Simulation summary

Calculations on Cr3VO6 [P-1] with r²SCAN+U yield a magnetic moment per atom of 0.00 μB per atom.
Calculations on aluminum hydroxide [R3c] with r²SCAN+D4, harmonic yield a lowest Γ-point optical phonon frequency (r2SCAN, negative if imaginary) of 114 cm-1, a r2SCAN maximum zone-center phonon frequency without the nonanalytic correction of 3613 cm-1, a minimum r2SCAN phonon frequency at cell-doubling zone-boundary points (negative if imaginary) of 139 cm-1, a largest imaginary phonon frequency (r2SCAN, given as negative, 0 if none) of 0 cm-1, an ω_max (r2SCAN) of 3630 cm-1 and a mode-averaged phonon frequency ω_avg from the r2SCAN meta-GGA of 1002 cm-1. In experiments on Al(OH)3 (gibbsite, P21/c), the highest zone-centre phonon is 3620 cm⁻¹ (powder, infrared spectroscopy).
Calculations on NaBiMgIrO₆ [R3] with r2SCAN yield a maximum local magnetic moment of 1.01 Bohr magnetons, a saturation magnetic polarisation J_s of 0.00 T and a magnetic energy difference ΔE = E_other − E_FM (lowest-energy other order) of -98.6 meV per magnetic atom.
With r²SCAN+rVV10, we obtain for Se₂S [C2] (remark: the crystal is unstable) an energy liberated on incorporation of O₂ of 3.31 eV per molecule.
With PBE0, we obtain for KSc(SO₄)₂ [C2/m] a formation energy of -2.13 eV per atom.
Calculations on GeB2O5 [P-421m] with PBE yield a formation energy of -1.99 eV per atom.
With r2SCAN, we obtain for Nb₄C₃ [Pm3̄m] a centroid of the occupied niobium d states of -3.29 eV.
Calculations on CdFeCl4 [P-42c] with r²SCAN+U yield a formation energy of -1.20 eV per atom.
Calculations on NaY₂CuS₄ [R3m] with r2SCAN yield a magnetic moment per atom of 0.00 μB per atom.
With r²SCAN+rVV10, we obtain for ordered Sr₃Sb₁.₅P₀.₅ [R3̄c] a formation energy of -1.21 eV per atom.
With PBE, we obtain for CsAlS₂ [I4̄2d] a cell volume per atom of 29.2 Å³/atom.
Calculations on Li₂HfTeO₆ [R3] with r2SCAN yield a computed lowest direct bandgap of 4.33 eV.
With PBE, we obtain for UTa₄Si₃ [C2/m] a density ρ of 12.83 g cm⁻³, an energy relative to competing phases of 50 meV per atom, a cohesive energy of 7.07 eV per atom and an electronic density of states at the Fermi level N(E_F) of 0.81 per eV per atom.
With r2SCAN, we obtain for Ti₄Mn₃Fe₅ [P3̄m1] a magnetic moment per atom of 0.65 μB per atom.
With r2SCAN, we obtain for TlBiF₄ [Pmn2₁] a cell volume per atom of 16.5 Å³/atom.
With r²SCAN+rVV10, we obtain for CaTaO2N [Pna21] a cell volume per atom of 12.2 Å³/atom.
Calculations on Cs3InCl6 [P21/c] with r²SCAN+rVV10 yield a cell volume per atom of 35.6 Å³/atom.
With r²SCAN+U, we obtain for MnRuO4 [I41/a] a maximum local magnetic moment of 2.65 Bohr magnetons and a saturation magnetic polarisation J_s of 0.00 T.
Calculations on barium monoferrite [Ama2] with r²SCAN+U yield a density ρ of 4.58 g cm⁻³ and an energy relative to competing phases of -43 meV per atom. As measured, BaFe2O4 (hexagonal, P63/mmc) has a density of 4.78 g/cm³ (298 K, X-ray).
Calculations on LiBeSb [P6₃mc] with diffusion Monte Carlo on cohesion (with LDA's fixed nodes, against r²SCAN) yield a change in cohesive energy on going from DFT to diffusion QMC of -0.13 eV per atom.
Calculations on ordered Tl₂Te₀.₂₅Se₀.₇₅ [R3̄m] with PBE yield a formation energy of -0.34 eV per atom.
With DD-r²SCANH with spin-orbit coupling, we obtain for Lu2NbO5(OH) [P-1] an energy by which the lowest direct gap exceeds the band gap with the DD-r2SCANH functional of 0.11 eV.
Calculations on T2-MgAl₂C₂ with HSE06 yield a computed lowest direct bandgap of 3.84 eV, a density ρ of 3.00 g cm⁻³ and an energy relative to competing phases of -13 meV per atom.
With PBE, we obtain for MgMnO₂(OH)₂ [Fdd2] a maximum local magnetic moment of 2.40 Bohr magnetons, a saturation magnetic polarisation J_s of 0.00 T and a magnetic energy difference ΔE = E_other − E_FM (lowest-energy other order) of -50 meV per magnetic atom.